When a (100)-oriented surface of AgLiMg2 (Fm-3m, no. 225) is calculated with r2SCAN meta-GGA, the surface energy per unit area is 0.9 J m⁻². We ran r²SCAN+rVV10 on AuBaPSr (F-43m, no. 216) and found that its density is 6.70 g/cm³, its formation energy ΔE_cp relative to the most competing phases is 65 meV atom⁻¹ and its crystal binding energy relative to isolated atoms is 3.90 eV atom⁻¹. When a (110)-oriented surface of As4SiSr4 (P-43n, no. 218) is calculated with r²SCAN+rVV10, the surface energy per unit area is 1.1 J m⁻². We ran r²SCAN+rVV10 on NbTe4Ti (P2/m, no. 10) and found that its net magnetic moment μ is 0.0 Bohr magnetons per atom. We ran r²SCAN+rVV10 on WMoS4 (P-6m2) and found that its density is 6.24 g/cm³, its formation energy ΔE_cp relative to the most competing phases is 0 meV atom⁻¹ and its crystal binding energy relative to isolated atoms is 5.40 eV atom⁻¹. When the (100) surface of Cu3Nb7O19 (C2) is calculated with r²SCAN+U, the surface energy per unit area is 0.6 J m⁻². We ran DFT (PBEsol) on Be2Si2Ti (I4/mmm, no. 139) and found that its V/N is 12 Å³/atom. When GeRu3Y2 (R-3m, no. 166) is calculated with r2SCAN meta-GGA, the rigidity modulus is 42 GPa and the Young's modulus E is 115 GPa. We ran r²SCAN+rVV10 on Bi2S2Se (R-3m, no. 166) and found that its ΔE_f is -0.4 eV atom⁻¹. When NaCl-type indium monotelluride is calculated with r²SCAN+rVV10, the V/N is 30 Å³/atom. In experiments on it, the volume is 29.22 Å³/atom (diffraction). When Na5(CN2)2(N3) (I4/mmm) is calculated with r2SCAN meta-GGA, the high-frequency dielectric constant ε_∞ is 2.70, the minimum optical vibrational frequency is 95 cm⁻¹, the max. Gamma-point phonon frequency (incl. LO/TO splitting) is 2215 cm⁻¹ and the dielectric factor 1/ε∞ − 1/ε0 in the Fröhlich coupling is 0.220. When LaN8Sr3Ti4 (P2_1/m, no. 11) is calculated with r2SCAN meta-GGA, the net magnetic moment μ is 0.0 Bohr magnetons per atom. We ran r2SCAN meta-GGA on AgBa2Cd2O12V3 (I4_1/acd, no. 142) and found that its density is 5.35 g/cm³, its formation energy ΔE_cp relative to the most competing phases is 32 meV atom⁻¹ and its crystal binding energy relative to isolated atoms is 5.25 eV atom⁻¹. We ran r2SCAN meta-GGA on a (111)-oriented surface of Al2LiNi (Fm-3m, no. 225) (spin-unpolarized) and found that its WF is 3.4 eV. When GeSc2Se4 (R-3m, no. 166) is calculated with r²SCAN+rVV10, the rigidity modulus is 23 GPa and the Young's modulus E is 59 GPa. When AsBiCs2InRb (Ima2, no. 46) (temperature: 300) is calculated with Boltzmann equation in PET-MAD, on a structure that the potential relaxed and DFT didn't, the wave-like tunneling fraction of κ_L at 300 K from the Boltzmann transport equation with a machine learning potential is 20.61 %, the relative weight of the four-phonon channel in the scattering of phonons that carry heat, from MLIP-based Boltzmann transport at 300 K is 13.3 % and the phonon mean free path at 50% cumulative lattice thermal conductivity at 300 K (BTE, machine-learning potential) is 11.8 nm. When PaNb3O10 (P6mm) is calculated with TASK, the calculated smallest vertical gap minus fundamental gap at the TASK level is 0.02 eV. We ran r²SCAN+rVV10 on the (40-1) surface of Po2Te3 (C2/m) (remark: perhaps lowered by a distortion) and found that its surface energy per unit area is 0.3 J m⁻². We ran G0W0@r²SCAN on CuNbRb2Te4 (Fddd, no. 70) (start: r²SCAN) and found that its smallest direct energy gap from single-shot GW with r²SCAN orbitals and eigenvalues is 1.79 eV and its offset of the smallest direct gap above the band gap in G0W0 starting from r2SCAN is 0.34 eV. We ran r2SCAN meta-GGA on Ba6In2Ni (P2_1/c, no. 14) and found that its V/N is 46 Å³/atom. We ran r2SCAN meta-GGA on B2NiO6Zr (R-3, no. 148) and found that its rigidity modulus is 83 GPa and its Young's modulus E is 214 GPa. We ran HSE06 hybrid DFT on BeSe2Zn (P-4m2, no. 115) and found that its calculated band gap E_g is 3.5 eV. When AuGa2Ge7Ir8Ta9 (Imm2, no. 44) is calculated with r2SCAN meta-GGA, the density is 13.71 g/cm³, the formation energy ΔE_cp relative to the most competing phases is 19 meV atom⁻¹ and the crystal binding energy relative to isolated atoms is 6.73 eV atom⁻¹. We ran r2SCAN meta-GGA on Sc2RhIr (Fm-3m) and found that its V/N is 17 Å³/atom. We ran DD-RSH-CAM with spin-orbit coupling on Be2CuGaSe4 (I-4, no. 82) and found that its offset of the lowest direct gap above the band gap calculated with DD-RSH-CAM is 0.00 eV. We ran r2SCAN meta-GGA on NaSe2Zr (I4_1/amd, no. 141) and found that its net magnetic moment μ is 0.0 Bohr magnetons per atom. When BaGa2La2O8Pb (P2_1, no. 4) is calculated with HSE06 hybrid DFT, the calculated minimum direct energy gap is 5.03 eV and the calculated fundamental gap including spin–orbit effects is 4.66 eV. We ran r²SCAN+rVV10 on CaSnTe2 (P4/nmm, no. 129) and found that its net magnetic moment μ is 0.0 Bohr magnetons per atom. We ran r²SCAN with the gap of HSE06, with independent particles on CaDyTiNbO4N2 (Pm) and found that its k_film(193 nm) is 1.20 and its real part of the film's complex refractive index at 193 nm is 2.14. When CuGeSbTeSe2 (R3m) is calculated with r²SCAN with independent particles and HSE06's gap, the variation of the optical absorption onset with polarisation is 0.03 eV, the high-frequency dielectric constant ε_∞ in the independent-particle approximation is 32.66, the theoretical maximum solar cell efficiency for a film 30 nm thick is 12.0 % and the abs. coeff. (589 nm) is 79.92 per μm. When NaNi2O4 (Imma) is calculated with r²SCAN+U, the rigidity modulus is 38 GPa and the Young's modulus E is 106 GPa. When LaSb3Se2Te7 (R3m, no. 160) is calculated with r2SCAN meta-GGA, the V/N is 34 Å³/atom.